Computed values

La2MnSb4 (P-4m2, #115), +1.8% shear strain between [100] and [001] by PBEsol → magnetic moment per atom 0.00 μB per atom
AsBiCa4O (I4mm, #107) by LDA → lowest zone-centre optic mode frequency (negative when imaginary) 76.14 cm^-1
KLaSn2O6 (P4/mmm) by r2SCAN → E_f -2.37 eV per atom
Br10CdCs6Zn (I-42m, #121) by PET-OMAD-S (machine-learned potential) → lowest zone-centre optic mode frequency (negative when imaginary) 21.21 cm^-1
AgCuZn2 (P4/mmm, #123) by PBE → calculated band gap Eg 0.00 eV
In3N4Sc (P3m1, #156) by r2SCAN → K0 142 GPa
CdMgS4Zn2 (P3m1, #156), +1.5% uniaxial strain along [11-20], other dimensions held by SevenNet-l3i5 (machine-learned potential) → elastic strain energy 1.397 meV atom⁻¹, uniaxial stress σ (positive in tension) 1.314 GPa
AlBNP (P-6m2, #187), -1.6% biaxial strain in the (0001) plane by PBE+D3(BJ) (remark: doubtful) → ε(0) 15.9
Cu3FeZr2 (R-3m, #166), on the lattice of Zr2FePt3 by optB86b-vdW → density of states within about 0.2 eV of the Fermi energy 1.237 states/eV per atom, spin polarisation near the Fermi level -24.42 %, highest spin magnetic moment among all atomic sites 2.030 μB
Ga2AlPAs2 (Pm), -1% biaxial strain in the (001) plane by PBEsol → volume per atom 21.6 A^3/atom
MgO5Zn4 (R3m, #160) by PBE → calculated lowest direct band-gap energy E_dir 0.963 eV; vs observed: Zn0.8Mg0.2O (alloy, Fm-3m): smallest direct gap = 4.73 eV (film, abstract says band gap)
In2TeP (Imma), at 2 GPa by r²SCAN+D3(BJ) → volume per atom 25.3 A^3/atom
Al4Cu3LiO8 (C2, #5) by MACE-MPA-0 (machine-learned potential) → E_f -2.23 eV per atom
LaB2 (P6/mmm), -1.5% biaxial strain in the (11-20) plane by PBEsol → lowest zone-centre optic mode frequency (negative when imaginary) 299.8 cm^-1
SiTi (Cmmm, #65) by r2SCAN → volume per atom 14.4 A^3/atom
AsGa3N2 (P3m1, #156) by PET-OMat-S (machine-learned potential) → volume per atom 15.2 A^3/atom
LaSbSc2O6 (R32), at 12 GPa by PBEsol → volume per atom 12.0 A^3/atom
GdMo2Os4Fe6 (Immm) by PBE+U → a-axis lattice constant 5.081 Å, b 8.727 Å, lattice constant c 8.736 Å
CNb2O (P-6m2, #187), at 15 GPa by LAK → density of states within about 0.2 eV of the Fermi energy 0.095 states/eV per atom
BaCuS4Sn (I4mm, #107) by revPBE → E_f -0.52 eV per atom
O3SiZn (C2/m, #12), +3% uniaxial strain along [010] by LAK (remark: doubtful) → mh* (harmonic average over directions) 1.838 m0
MoSe3TaTe (P3m1, #156) by rev-vdW-DF2 → density of states within about 0.2 eV of the Fermi energy 0.598 states/eV per atom
Ag2Cu4NiPt (P4/mmm, #123) by PBEsol → calculated band gap Eg 0.00 eV
SSeZr (C2/m, #12) by rev-vdW-DF2 → mh* (harmonic average over directions) 0.278 m0